First-principles data

crystal; space group; system; method; mean atomic volume [Å3/atom]; experimental value
ScPb2TaO6; P4/mmm; -; WC; 13; -
orthorhombic Br3I3Rb2Sn; Fmm2, No. 42; -; GGA-PBE; 42; -
tetragonal K2ZrWO6 (potassium zirconium tungsten oxide); P4/mmm, No. 123; pressurized to 9 GPa; PET-OMat-S (machine-learned potential); 13; -
hexagonal Ta2NbP3 (tantalum niobium phosphide); P-62m, No. 189; -; r²SCAN; 18; -
rock-salt silver chloride; Fm-3m, No. 225; (111) biaxial strain, ε = -3%; GGA-PBE; 22; unstrained AgCl (Fm-3m): volume = 21.33 Å³/atom (diffraction)
cubic calcium chloride (CaCl2); Fm-3m, No. 225; -; revPBE; 27; CaCl2 (Pnnm): volume = 28.09 Å³/atom (diffraction)
orthorhombic AsGa3P2; C222_1, No. 20; -; GGA-PBE; 22; -
Ga3AlO6; R3; -; GGA-PBEsol; 9; -
HfZrSi2O8; Pmmm; -; PET-OMat-S (machine-learned potential); 11; -
trigonal Li2SnN2 (lithium tin nitride); P-3m1, No. 164; -; TPSS; 10; -
tetragonal Pb2TiSnO6 (lead titanium tin oxide); P4/mmm, No. 123; -; LDA; 13; -
monoclinic C3GeSi4; Pm, No. 6; -; GGA-PBEsol; 12; -
tetragonal CZTS (Cu2ZnSnS4); I-4, No. 82; -; r²SCAN; 20; volume = 20.02 Å³/atom (293 K, diffraction)
cubic zinc sulfide; -; -; GGA-PBEsol; 19; volume = 19.84 Å³/atom (diffraction)
trigonal lanthanum yttrium oxide (LaYO3); P3m1, No. 156; -; GGA-PBEsol; 15; -
orthorhombic Ge2HfO8Si; Cmmm, No. 65; uniaxial [010] strain of +2.4%; MACE-MPA-0+D3(BJ) (machine-learned potential); 10; -